{"formula": "trigonal AsS", "sg": "P-3m1", "xc": "HSE06", "calculated bandgap energy [eV]": 0.36, "experiment": "AsS (P21/c): band gap 2.4 eV (single crystal, photoconductivity threshold)"}
{"formula": "monoclinic Mg3Cd2HgTe6", "sg": "Cm", "case": "uniaxial [100] strain of +3%", "xc": "HSE06", "longest Te–X distance (X = first-shell neighbor) [Å]": 2.865, "average Poisson strain [%]": -0.999}
{"formula": "orthorhombic HfO2", "sg": "Pbca", "xc": "DD-r2SCANH", "calculated minimum direct energy gap [eV]": 6.914, "experiment": "HfO2 (monoclinic, P21/c): smallest direct gap 5.61 eV (powder, 300 K, diffuse reflectance)"}
{"formula": "LaBiCu2O4", "sg": "P-3m1", "xc": "GAM", "elastic stiffness coefficient c13 [GPa]": 66.79, "elastic stiffness coefficient c33 [GPa]": 175.9, "elastic stiffness coefficient c44 [GPa]": 12.42, "ν_H": 0.371, "polycrystalline longitudinal elastic wave velocity v_l [km s⁻¹]": 4.529, "transverse elastic wave velocity in the polycrystal [km s⁻¹]": 2.050}
{"formula": "hexagonal KLuO2", "sg": "P6_3/mmc", "xc": "AM05", "V/N [Å³/atom]": 15.1}
{"formula": "Rb2PbSn2Se4", "sg": "C2/m", "xc": "PBEsol", "calculated bandgap energy [eV]": 0.60}
{"formula": "La3Sc3P2As3Sb", "sg": "Cm", "xc": "PET-MAD-S 1.6 (machine-learned potential)", "remark": "without LO-TO splitting", "highest-frequency Γ mode without LO–TO splitting [cm-1]": 302}
{"formula": "cubic Cd3PbSe4", "sg": "Pm-3m", "case": "same cell size and shape as Cd3PbS4", "xc": "MS1", "density of states within about 0.2 eV of the Fermi energy [states/eV per atom]": 0.127}